Simulation summary

Q: What does DFT (r2SCAN) give for the Ti-Ta-Mo compound Ti2TaMo3 in Cmmm (+2% [100] uniaxial strain, lateral dimensions fixed)?
A: The calculated band gap is 0.00 eV.

Task: estimate the DFT (LDA) result for the Mo-Ni-Zn compound MoNi3Zn2 in P4/mmm.
Answer: volume 11.5 Å³/atom

Task: estimate the DFT-PBEsol result for CHfN3Zr3 in I4mm (remark: without LO-TO splitting).
Answer: highest zone-center phonon 585 cm-1

Q: What does PET-OMat-S (machine-learned potential) give for the Sc-Ru-Cu compound Sc3Ru2Cu in Cmmm?
A: The shear modulus (Hill average) is 43.35 GPa, the Young's modulus (Hill average) is 115.9 GPa, the Poisson's ratio (Hill average) is 0.336, the longitudinal speed of sound in a polycrystal is 5.154 km/s, the transverse speed of sound in a polycrystal is 2.559 km/s and the elastic Debye temperature is 334.2 K.

Task: estimate the PET-OMat-S (machine-learned potential) result for titanium(IV) sulfide in I4/m.
Answer: volume 22.6 Å³/atom
As measured, TiS2 (C2/m) has a volume of 39.12 Å³/atom (diffraction).

Q: What does optB88-vdW give for MnP-type PdSi in Pnma (-3.6% biaxial strain in the (100) plane, other dimensions held)?
A: The density of states within about 0.2 eV of the Fermi level is 0.268 states/eV per atom.

Task: estimate the r2SCAN+SOC result for the Ni-Cu-In compound NiCuIn4 in P4/mmm (at p = 1.5 GPa).
Answer: volume 19.7 Å³/atom

Q: What does HSE06+BSE give for AlB2N3 in Imm2 (at p = 8 GPa)?
A: The refractive index at 589 nm with excitons is 2.216.

Task: estimate the DFT (r2SCAN) result for BiBr5IInRb2 in P1.
Answer: hole mass (harmonic mean over directions) 0.241 m_e, shear modulus (Hill average) 4.16 GPa, Young's modulus (Hill average) 11.31 GPa, Poisson's ratio (Hill average) 0.360 and longitudinal speed of sound in a polycrystal 2.156 km/s

Q: What does BEEF-vdW give for ordered W0.375Mo0.625 in Fmmm?
A: The calculated band gap is 0.00 eV.

Task: estimate the DFT (r2SCAN) result for magnesium boronitride in P63/mmc (+0.75% isotropic strain within the (0001) plane) (remark: without LO-TO splitting).
Answer: highest zone-center phonon 1843 cm-1

Task: estimate the DFT (r2SCAN) result for Ta4Cr in R-3m (remark: without LO-TO splitting).
Answer: highest zone-center phonon 228 cm-1

Q: What does DFT (r2SCAN) give for the Ru-Rh compound Ru2Rh in P-6m2?
A: The lowest optical phonon at the zone centre (negative if imaginary) is 83.70 cm⁻¹.

Q: What does DFT (r2SCAN) give for hafnium indium nitride (HfIn3N4) in Pm-3m?
A: The density is 9.419 g/cm³, the mean distance to the nearest neighbour is 2.337 Å, the lattice constant a is 4.673 Å, the mean distance from Hf to its 6 nearest neighbours is 2.337 Å and the mean distance from In to its 6 nearest neighbours is 2.337 Å.

Q: What does DFT-PBEsol give for ordered Mg0.2Hg0.2Zn0.6S in R3m (same cell size and shape as CdHgZn3S5)?
A: The lowest optical phonon at the zone centre (negative if imaginary) is 28.63 cm⁻¹.

Q: What does DFT-PBEsol give for MgGaAlSe2Te2 in P1?
A: The hole mass (harmonic mean over directions) is 0.836 m_e, the shear modulus (Hill average) is 16.64 GPa, the Young's modulus (Hill average) is 42.41 GPa, the Poisson's ratio (Hill average) is 0.275, the longitudinal speed of sound in a polycrystal is 3.455 km/s and the transverse speed of sound in a polycrystal is 1.926 km/s.

Q: What does DFT-PBEsol give for the Fe-Co-Ni-Pt compound Fe2Co2Ni3Pt in Fmmm?
A: The magnetic moment is 1.38 μB/atom.

Q: What does DFT-PBEsol give for ordered In0.25Al0.75P0.5As0.5 in R3m (at p = 4 GPa)?
A: The static dielectric constant is 11.4.

Q: What does hybrid DFT (HSE06) give for bismuth tetroxide in C2/c (under uniaxial strain of -0.8% in the [100] direction)?
A: The volume is 14.5 Å³/atom.
As measured, unstrained BiO2 (C2/c) has a volume of 13.98 Å³/atom (diffraction).

Task: estimate the DFT-PBEsol result for ordered CsLiTe0.75Se0.25 in I4mm.
Answer: lowest optical phonon at the zone centre (negative if imaginary) 44.40 cm⁻¹, mean electronic relative permittivity 4.793, long-wavelength refractive index (mean over directions) 2.189 and birefringence (extraordinary less ordinary index) -0.102

Task: estimate the hybrid DFT (HSE06) result for AuTe2S in Cm.
Answer: volume 27.8 Å³/atom

Task: estimate the DFT (r2SCAN) result for calcium metaniobate in C2/m (remark: without LO-TO splitting).
Answer: highest zone-center phonon 862 cm-1
In the lab, CaNb2O6 (Pbcn) shows a highest zone-centre phonon of 904 cm⁻¹ (powder, FT-Raman at room temperature).

Q: What does DFT-PBEsol give for the Mo-Pt-Rh compound Mo2PtRh in Pmm2?
A: The Poisson's ratio (Hill average) is 0.265, the longitudinal speed of sound in a polycrystal is 6.140 km/s, the transverse speed of sound in a polycrystal is 3.471 km/s and the elastic Debye temperature is 470.8 K.

Task: estimate the hybrid DFT (HSE06) result for ordered Cd0.5Hg0.5Se in P4/mmm (remark: doubtful).
Answer: energy of mixing from CdSe and HgSe in the Fm-3m structure 2.526 meV/atom